Calculated properties

SmYGe2 (Pmn21) | DFT (PBEsol) | D_calc: 7.05 g/cm3 | energy above the convex hull of competing phases: 3 meV per atom | Fermi-level density of states: 0.48 per eV per atom
TiHf2N(105) (Immm) | DFT (r2SCAN) | work function φ: 3.33 eV
O3-NaScO2 (R-3m) | r2SCAN+rVV10 | mean atomic volume: 11.5 Å³/atom [lab value: volume 11.77 Å³/atom (diffraction)]
ZnNiP (F-43m) | DFT (r2SCAN) | D_calc: 6.39 g/cm3 | energy above the convex hull of competing phases: 88 meV per atom | cohesive energy: 3.47 eV/atom | Fermi-level density of states: 0.42 per eV per atom
Ta3Ba2TlO10 (P4/mmm) | r2SCAN+rVV10 | magnetization M: 0.00 μB per atom
CuIn5S8 (F-43m) | DFT (r2SCAN) | magnetization M: 0.00 μB per atom
Mg2Zn9GeF24 (C2/m) | hybrid DFT (HSE06) | theoretical band gap: 4.80 eV
Ni2Mg5CaO8 (I4/mmm) | r2SCAN+U+rVV10, without spin-orbit coupling, over all directions | electron band mass: 1.58 m_e
La2GaAlN4 (I-4), (310) surface | DFT (r2SCAN) | surface energy γ: 1.31 J/m^2
Mg2CaLi4Si2N6 (P-1) | DFT (r2SCAN) | mean atomic volume: 10.6 Å³/atom
Ga2Hf12Ge3 (I422) | a learned potential, on a structure that the potential relaxed and DFT didn't | V_MLIP (MLIP-relaxed geometry, not DFT-relaxed): 20.12 Å³/atom | energy of formation ΔEf from a machine-learned interatomic potential at the geometry optimized with that potential rather than DFT: -0.491 eV/atom | machine-learned force field energy above the hull of competing phases (MLFF-optimised geometry, not optimised by DFT): 63 meV per atom
ordered RbGa0.5Al0.5F3 (Fm-3m) | r2SCAN+rVV10 | bulk modulus K: 50 GPa
D022 Al3Ti (I4/mmm) | DFT (r2SCAN) | G: 97 GPa | elastic modulus (E): 228 GPa [lab value: shear modulus 93 GPa (tI8, polycrystal, average of single-crystal constants), Young's modulus 215 GPa]
6H-SiC (P63mc) | G₀W₀@r2SCAN | theoretical G₀W₀ quasiparticle band gap: 3.26 eV [lab value: band gap 2.86 eV (6H, 298 K, indirect)]
Fe2O3 (Pbca) | DFT (r2SCAN) | mean atomic volume: 9.8 Å³/atom [lab value: Fe2O3 (R-3c): volume 10.06 Å³/atom (diffraction)]
Co3Ge (P63/mmc) | DFT (r2SCAN) | mean atomic volume: 11.3 Å³/atom
TiMgBi2O6 (R3) | DFT (r2SCAN) | theoretical band gap: 3.14 eV
Ba12TiO20 (P4/nmm) | hybrid DFT (HSE06) | theoretical min. direct gap: 3.21 eV | theoretical Eg^SOC: 2.84 eV
Ni8LaBa3SiAs7 (P4mm) | DFT (r2SCAN) | mean atomic volume: 19.3 Å³/atom
ordered Mg0.5Hg0.5Te (I-42d) | r2SCAN+rVV10 | D_calc: 5.86 g/cm3 | energy above the convex hull of competing phases: 15 meV per atom | cohesive energy: 2.47 eV/atom
TaScB4 (P6/mmm), non-spin-polarized | DFT (r2SCAN) | D_calc: 7.89 g/cm3 | cohesive energy: 7.06 eV/atom | Fermi-level density of states: 0.134 per eV per atom
Cr3Si4 (I4/mmm) | derived from r2SCAN, and from the RPA on the lowest face (on RPBE's orbitals, with r2SCAN's relaxation) | product of shear modulus and interatomic spacing divided by the surface energy in the random phase approximation: 19.4
BeTe (P63mc), (21-30) surface | DFT (r2SCAN) | surface energy γ: 0.46 J/m^2
Ga3Te2S (Cm) | optB86b-vdW | theoretical offset of the lowest direct gap above the band gap Eg in a free-standing single layer: 0.17 eV | monolayer ionization potential: 5.71 eV | vacuum potential step across an isolated monolayer: 0.00 eV | theoretical bandgap difference ΔEg (isolated layer minus bulk crystal): 1.16 eV | net sheet magnetisation of a free-standing layer: 0 μB per nm²